Calculated properties

[LDA] CuSnO₂ (space group Pm, #6): density of states N(E) averaged over approximately E_F ± 0.4 eV = 0.350 states/eV per atom
[PBE+D3(BJ)] ordered Sn₀.₅Ge₀.₅Bi₂Se₄ (space group Cm, #8): cell parameter a = 26.16 Å, b-axis length = 4.113 Å, unit cell dimension c = 7.127 Å, density = 7.214 g/cm3, average nearest-neighbor distance = 2.832 Å, ∠(a, c) of the conventional cell = 95.21 deg
[PET-OMAD-S (machine-learned potential)] WGeSi (space group I4mm), (110) surface, 4.6 Å film: surface formation energy = 1.94 J m-2
[PBEsol] Re2Al (space group I4/mmm): cell parameter a = 2.970 Å, unit cell dimension c = 9.589 Å [experiment: a = 2.98, c = 9.58 Å (powder)]
[PBE] Na₃H₆VO₇ (space group R3, #146), neutral vacancy on the Na sublattice, periodic cell with 34 atoms: maximum spin magnetic moment on a single atom = 0.212 μ_B
[LAK] CsSbO2 (space group C2/c), (001) surface, 9.4 Å film: ionization potential = 4.55 eV
[WC] ordered Mg₀.₅Zn₀.₅Se (space group P3m1, #156), neutral vacancy on the Zn sublattice (site 1 of 3), periodic cell with 36 atoms (remark: doubtful: the moment doesn't fit the electron count, so bands are partly filled on this k-mesh): net magnetic moment of the simulation cell (spin only) = 0.586 μ_B, maximum spin magnetic moment on a single atom = 0.052 μ_B
[r2SCAN+rVV10] Cd₂Al₃CrS₈ (space group R3̄m, #166): maximum spin magnetic moment on a single atom = 2.769 μ_B